Calculated properties

| crystal | symmetry | case | functional | remark | result | experiment |
|---|---|---|---|---|---|---|
| ZrTa$_{2}$C$_{3}$ | P$\bar{3}$m1 | Sc at the Zr position, sublattice concentration 1/4 | SCAN | doubtful: it includes the strain energy of another functional's geometry | ΔE$_{sub}$ -0.07 eV | - |
| Cd2HgSTe2 | Imm2 | (010) surface, 6.7 Å film | LDA | - | specific surface energy 0.35 J/m^2 | - |
| MgZnO$_{2}$(010) slab | Pmc2$_{1}$ | 16.8 Å thick | PBEsol | - | specific surface energy 1.31 J/m^2 | - |
| InGaS$_{3}$ | R3c | - | HSE06 | doubtful: the step to a band edge, which was taken from another method's bands, may not hold here | theoretical bandgap 1.08 eV | InGaS3 (P61): band gap 2.73 eV (imaging spectroscopic ellipsometry) |
| WP$_{2}$ (tungsten diphosphide) | Cmc2$_{1}$ | (010) face, 11.1 Å thick | LDA | doubtful: it includes the strain energy of another functional's geometry | specific surface energy 1.83 J/m^2 | - |
| Nb$_{2}$WMoS$_{8}$ | Pmm2 | neutral missing Nb atom (site 2 of 2), 24-atom supercell, referenced to the pure elements | r2SCAN+rVV10 | - | energy of formation 6.01 eV | - |
| Bi$_{2}$Te$_{2}$Se | - | neutral Bi-on-Te antisite defect in a sheet, 35-atom supercell, referenced to the pure elements | revPBE | doubtful: it includes the strain energy of another functional's geometry | energy of formation 1.36 eV | - |
| VNbC$_{2}$(10$\bar{1}$0) slab | R$\bar{3}$m | 4.4 Å thick | PBE | - | ⟨d$_{NN}$⟩ 2.008 Å; geometric slab thickness excluding atomic radii 3.839 Å; separation of the closest pair of atoms 1.879 Å | - |
| LiBC5 | - | (010) film, about 12 Å thick ({10-10} on the underlying hexagonal axes), with Si for the outermost C | LDA | - | theoretical bandgap 0.00 eV | - |
| B2AlN3 | P3m1 | Si substituting for B (site 2 of 4), 6.25% Si | PBE | - | theoretical maximum gap around the Fermi energy 3.181 eV; theoretical HOMO-LUMO gap 0.000 eV | - |
| Ga$_{2}$TeSe | P$\bar{3}$m1 | two-dimensional crystal, 3 monolayers | PBE+D4 | doubtful | ionisation energy 4.83 eV | - |
| LiLaIn$_{6}$ | P4/mmm | - | r2SCAN | - | mean atomic volume 25.0 Å³/atom | - |
| LiLaVO$_{4}$(100) slab | P4/nmm | 5.7 Å thick | PET-OMat-S (machine-learned potential) | - | specific surface energy 0.85 J/m^2 | - |
| Al2AsSb | R3m | neutral Al-on-Sb antisite, 28-atom cell, from the pure elements | PBE | - | energy of formation 2.31 eV | - |
| Al2AsPO8 | I-4 | - | MACE-MPA-0+D3(BJ) (machine-learned potential) | - | bulk modulus B$_{0}$ 19 GPa | - |
| GeSi3 | Pmc21 | (010) surface, 20.1 Å film, hydrogen-capped | HSE06@PBE | - | ionisation energy 4.66 eV | - |
| Ba$_{4}$Sc$_{2}$TaNbO$_{12}$ | I4/mmm | - | optB88-vdW | doubtful: it includes the strain energy of another functional's geometry | formation energy referenced to the P4/mmm phases of Ba$_{2}$ScTaO$_{6}$ and Ba$_{2}$ScNbO$_{6}$ -0.110 meV per atom | - |
| SnGeO4 | Cmmm | (010) surface, 9.8 Å film | PBEsol | - | ionisation energy 7.19 eV | - |
| ordered Hf0.5Ti0.5Ga2 | I-4m2, No. 119 | - | PBEsol | - | D(E) averaged from about 0.4 eV below to about 0.4 eV above E$_{F}$ 0.363 states/eV per atom | - |
| akimotoite (magnesium metasilicate) | - | (0001) face, 9.1 Å thick | r2SCAN | - | ⟨d$_{NN}$⟩ 1.804 Å; geometric slab thickness excluding atomic radii 7.418 Å; separation of the closest pair of atoms 1.740 Å | - |
| LaRhSi$_{3}$ | I4mm | Sb at the Si position (5-fold site), sublattice concentration 1/15 | PBE | doubtful: it includes the strain energy of another functional's geometry | ΔE$_{sub}$ 0.65 eV | - |
| YSc$_{2}$InN$_{4}$ | R3m | neutral missing Sc atom (site 1 of 2), 32-atom supercell, referenced to the pure elements | MACE-MPA-0 (machine-learned potential) | - | energy of formation 7.17 eV | - |
| Ba$_{4}$F$_{4}$I$_{3}$Cl | I4mm | - | PBEsol | - | mean atomic volume 27.3 Å³/atom | - |
| Al$_{4}$P$_{3}$N | - | two-dimensional crystal | RPBE | - | conduction band minimum below the vacuum level 3.91 eV | - |
| CoNi$_{3}$Si$_{8}$ | Fmmm | neutral missing Si atom, 24-atom supercell, referenced to the pure elements | SevenNet-0 (machine-learned potential) | - | energy of formation 0.57 eV | - |
| PtIrSi2 | Pmn21 | (100) surface, 7.1 Å film | PBE+rVV10L | - | D(E) averaged from about 0.4 eV below to about 0.4 eV above E$_{F}$ 0.442 states/eV per atom | - |
| Ge3Si3N8 | P-6 | neutral N vacancy (next to 3 Si), 28-atom cell | LDA | doubtful: the moment doesn't fit the electron count, so bands are partly filled on this k-mesh | cell spin magnetic moment 0.546 Bohr magnetons; maximum atom-resolved spin moment 0.055 Bohr magnetons | - |
| Mo$_{2}$GaC MAX phase | - | - | r2SCAN | - | D(E) averaged from about 0.4 eV below to about 0.4 eV above E$_{F}$ 0.548 states/eV per atom | - |
| IrCoGeSi(100) slab | P2$_{1}$ | 9.4 Å thick | r2SCAN | - | specific surface energy 1.27 J/m^2 | - |
| Y4Ge3 | I-43d | As substituting for Ge, 8.33% As | LDA | - | D(E) averaged from about 0.4 eV below to about 0.4 eV above E$_{F}$ 0.511 states/eV per atom | - |
| NaLiAl$_{2}$O$_{4}$ | C2/m | - | WC | doubtful: it includes the strain energy of another functional's geometry | ΔE$_{f}$ -2.66 eV/atom | - |
| ZrSnS2Se2 | Pm | neutral S vacancy (next to 1 Sn and 2 Zr), 24-atom cell | r2SCAN+rVV10 | doubtful | D(E) averaged from about 0.4 eV below to about 0.4 eV above E$_{F}$ 0.177 states/eV per atom | - |